ThCr2Si2-type Co2LaP2, spins alternating (001) planes by AM05 -> electronic density of states near the Fermi level (within about 0.4 eV) 0.785 states/eV per atom, largest local spin magnetic moment μ_spin 0.243 μB, E − E(FM start) -0.97 meV per Co atom; vs measured: Co2LaP2 (tetragonal ThCr2Si2-type, I4/mmm): ordered moment = 0.44 μB (for Co, neutron powder diffraction)
Nb2Ti3W3N8 (space group P3m1), +1% biaxial strain in the (0001) plane by DFT-PBEsol -> electronic density of states near the Fermi level (within about 0.4 eV) 0.347 states/eV per atom, E_strain 4.463 meV/atom, average in-plane stress (σxx + σyy)/2 (tensile > 0) 7.295 GPa
AuNi5Zn6 (space group Pmmm), +1% biaxial strain in the (100) plane by DFT-r2SCAN -> electronic density of states near the Fermi level (within about 0.4 eV) 0.327 states/eV per atom
WMoN2 (space group Cm) by DFT-PBE -> electronic density of states near the Fermi level (within about 0.4 eV) 0.396 states/eV per atom